Calculated properties

BN (space group Fmm2), +4.5% shear strain between [100] and [010]; rev-vdW-DF2; mean electron effective mass 0.47 m_e
RbKSe5 (space group Cm, #8); DFT-PBEsol; volume 28.7 Å³/atom
HfNb5VN7 (space group I4mm, #107); DFT-PBEsol; calculated band gap 0.00 eV
InGa4P3Sb2 (space group Imm2, #44); MACE-MPA-0 (machine-learned potential); shear modulus (Hill average) 29.25 GPa; Young's modulus (Hill average) 75.69 GPa; Poisson's ratio (Hill average) 0.294; Vickers hardness (empirical estimate) 4.417 GPa; longitudinal speed of sound in a polycrystal 4.568 km/s; transverse speed of sound in a polycrystal 2.468 km/s
HfPtGe (space group Pnma), +1.5% biaxial strain in the (010) plane; DFT-r2SCAN; lattice constant a 6.735 Å; lattice constant b 3.904 Å; lattice constant c 7.777 Å; density 14.49 g/cm³; mean distance to the nearest neighbour 2.606 Å; shortest distance from Hf to its first shell of neighbours 2.759 Å; vs lab value: HfPtGe (Pnma): a = 6.603, b = 3.95, c = 7.617 Å (quoted from experiment, on the paper's own axes)
NaScS2 (space group P63/mmc); DFT-PBEsol; hole mass (harmonic mean over directions) 0.490 m_e
CaHfN2 (space group I41/amd); PET-MAD-S 1.6 (machine-learned potential) (remark: without LO-TO splitting); highest zone-center phonon frequency 561 cm-1
ThZrTiO6 (space group Cm), +1.6% uniaxial strain along [100]; DFT-PBEsol (remark: doubtful: two programs disagree under PBEsol); mean electron effective mass 3.47 m_e
LuZrSbO6 (space group P312, #149); DFT-PBEsol; lowest optical phonon at the zone centre (negative if imaginary) 79.60 cm⁻¹
HgMn3Se3Te (space group P3m1, #156), FM; DFT-r2SCAN; volume 28.1 Å³/atom
V2NbIr3 (space group P4/mmm, #123); TM; density of states within about 0.2 eV of the Fermi level 1.016 states/eV per atom
YFeIn5 (space group P4/mmm); MACE-MPA-0 (machine-learned potential); shear modulus (Hill average) 35.78 GPa; Young's modulus (Hill average) 91.25 GPa; Poisson's ratio (Hill average) 0.275; longitudinal speed of sound in a polycrystal 3.947 km/s; transverse speed of sound in a polycrystal 2.199 km/s; elastic Debye temperature 256.2 K
MgZn5 (space group P-62m); DFT-PBEsol; density of states within about 0.2 eV of the Fermi level 0.292 states/eV per atom
BaAg2SnSe2Te2 (space group Fmm2, #42); DFT-PBEsol; formation energy -0.58 eV/atom
PdAu (space group R-3m), +3% biaxial strain in the (11-20) plane; DFT-r2SCAN; lattice constant a 2.901 Å; lattice constant c 14.22 Å; density 15.03 g/cm³; mean distance to the nearest neighbour 2.777 Å; shortest distance from Au to its first shell of neighbours 2.777 Å; longest distance from Au to its first shell of neighbours 2.915 Å
SrIr2Si2 (space group I4/mmm, #139), uniaxial [100] strain of +1.5%; DFT-r2SCAN; density of states within about 0.2 eV of the Fermi level 0.243 states/eV per atom; energy relative to the unstrained cell 3.023 meV/atom; uniaxial stress, positive in tension 3.618 GPa
Mo2Cu3Ni3 (space group P-6m2, #187); DFT-r2SCAN; volume 12.1 Å³/atom
Cd2CoPtN (space group P4/mmm, #123); DFT-PBEsol; calculated band gap 0.00 eV
Al6C3N2 (space group R-3m, #166), uniaxial [1-100] strain of -0.5%; DFT-PBEsol; volume 11.2 Å³/atom; vs lab value: unstrained Al6C3N2 (R-3m): volume 11.08 Å³/atom (diffraction)
LaNd2SnO (space group P4/mmm, #123); SevenNet-0 (machine-learned potential); formation energy -1.57 eV/atom
K2TaRuO6 (space group Fm-3m, #225); DFT-HSE06 (remark: not the ground state; doubtful: it includes the strain energy of another functional's geometry); formation energy -1.98 eV/atom
CoPd7Si2 (space group I4/mmm, #139); DFT-r2SCAN; net magnetic moment 0.26 μB/atom
MgSn3C4N8 (space group R-3m, #166); DFT-HSE06; elastic constant C13 56.13 GPa; elastic constant C33 185.4 GPa; elastic constant C44 20.24 GPa; Poisson's ratio (Hill average) 0.336; longitudinal speed of sound in a polycrystal 5.247 km/s; transverse speed of sound in a polycrystal 2.607 km/s
MgHgZn2Te4 (space group Amm2, #38); EV93; mean electron effective mass 0.09 m_e